Computed values

We ran PBEsol on ZrSi$_{5}$N$_{8}$ (F$\bar{4}$3m) and found that its lowest optical phonon frequency at Γ (imaginary shown as negative) is 226.9 1/cm, its relative permittivity ε$_{r}$ (electronic contribution, averaged over directions) is 6.422, its orientationally averaged refractive index in the long-wavelength limit is 2.534 and its birefringence Δn (n$_{e}$ − n$_{o}$) is 0.000.
When LaTlTe2 (R-3m) is calculated with PBEsol, the elastic tensor component C$_{13}$ is 25.31 GPa, the elastic tensor component C$_{33}$ is 49.17 GPa, the elastic tensor component C$_{44}$ is 27.49 GPa, the Hill-averaged Poisson ratio is 0.267, the polycrystalline longitudinal sound velocity is 2.861 km s⁻¹ and the transverse sound velocity v$_{t}$ of the polycrystalline aggregate is 1.612 km s⁻¹.
We ran r2SCAN on MnNi$_{3}$S$_{4}$ (manganese nickel sulfide) (P$\bar{4}$3m) (with the lattice vectors of ZnNi$_{3}$S$_{4}$) and found that its density of states within about 0.2 eV of the Fermi energy is 0.511 states/eV per atom.
We ran MACE-MPA-0 (machine-learned potential) on PbAg$_{2}$SiSe$_{2}$Te$_{2}$ (C2) and found that its formation enthalpy is -0.24 eV atom⁻¹.
We ran CHGNet 0.3.0 (machine-learned potential) on Ca$_{3}$Fe$_{2}$CuO$_{8}$ (calcium iron copper oxide) (Pmmm) (remark: without LO-TO splitting) and found that its maximum zone-center phonon frequency (no LO-TO splitting) is 644 1/cm.
Experiment gives unstrained TiSe2 (1T, normal state (1x1x1), P-3m1) a band gap of 0.08 eV (300 K, ARPES). When 1T-titanium(IV) selenide (uniaxially strained by -1.5% along [1$\bar{1}$00]) is calculated with r2SCAN+D3(BJ), the calculated band gap E$_{g}$ is 0.00 eV.
When BaPbTi$_{2}$O$_{6}$ (barium lead titanium oxide) (Amm2) is calculated with HSE03, the calculated band gap E$_{g}$ is 3.33 eV.
We ran PBEsol+U on BaAl2V2O8 (P-3) and found that its maximum atom-resolved spin moment is 1.101 μB.
We ran HSE06 on HfBa$_{2}$OS$_{3}$ (Immm) (under biaxial strain of -0.5% in the (001) plane) and found that its atomic volume is 23.8 Å3/atom.
We ran PET-OMAD-S (machine-learned potential) on Ti$_{2}$GaSi (titanium gallium silicide) (P6$_{3}$/mmc) (remark: without LO-TO splitting) and found that its maximum zone-center phonon frequency (no LO-TO splitting) is 444 1/cm.
When ZnCu2SiTe3S (Pc) is calculated with HSE06, the calculated band gap E$_{g}$ is 1.24 eV.
When GaIn$_{4}$P$_{4}$As (I$\bar{4}$m2) is calculated with GFN1-xTB (tight binding), the elastic tensor component C$_{44}$ is 30.29 GPa, the Hill-averaged Poisson ratio is 0.334, the calculated Vickers hardness (empirical relation) is 3.767 GPa, the polycrystalline longitudinal sound velocity is 4.617 km s⁻¹, the transverse sound velocity v$_{t}$ of the polycrystalline aggregate is 2.307 km s⁻¹ and the Debye temperature from elastic constants is 260.8 K.
We ran PBEsol on ordered Sc$_{2}$Te$_{0.75}$Se$_{0.25}$ (Amm2) and found that its Debye temperature from elastic constants is 326.8 K.
When C4H5ClN2O4 (P21/c) (at 1.5 GPa) is calculated with r2SCAN+D3(BJ) (remark: doubtful: the result may have an error that comes from the set-up or the analysis), the electron band mass is 4.03 mₑ.
When ScZrTaO$_{6}$ (scandium zirconium tantalum oxide) (P4$_{2}$nm) (at 5 GPa) is calculated with SevenNet-0 (machine-learned potential), the atomic volume is 12.3 Å3/atom.
We ran LDA on SnNBr (R$\bar{3}$m) (remark: doubtful: the cell is unstable against strain in DFT) and found that its VRH shear modulus G is 11.15 GPa, its Young's modulus (Voigt–Reuss–Hill average) is 31.41 GPa, its elastic tensor component C$_{11}$ is 121.0 GPa, its elastic tensor component C$_{12}$ is 79.01 GPa, its elastic tensor component C$_{13}$ is 25.64 GPa and its elastic tensor component C$_{33}$ is 66.35 GPa.